formula  symmetry  system  method  V/N [Å³/atom]  observed
NiSi2O5  Pbam  -  r2SCAN+U  11.0  -
FeNi4SiTe2  R3m  -  DFT-r2SCAN  17.0  -
NaYFe2C4  Amm2  -  DFT-r2SCAN  12.6  -
Nb3S4  Pnnm  -  r2SCAN+rVV10  17.5  -
Th3P4-type Sm3S4  -  -  DFT-r2SCAN  21.8  volume = 21.93 Å³/atom (diffraction)
Sr2MnAuTe2F3  R-3m  -  r2SCAN+rVV10  22.1  -
TiVWB3  Pmn21  -  DFT-r2SCAN  9.9  -
NbO(SeO3)F  P1  -  r2SCAN+rVV10  13.9  -
Ga7RuO7  P21/c  non-spin-polarized  DFT-r2SCAN  11.1  -
CsPt2Al  I-42d  -  DFT-r2SCAN  27.3  -
Y2CuFeO5  Pmn21  -  r2SCAN+U  13.8  -
Y2RuO6  C2/c  -  r2SCAN+rVV10  12.5  -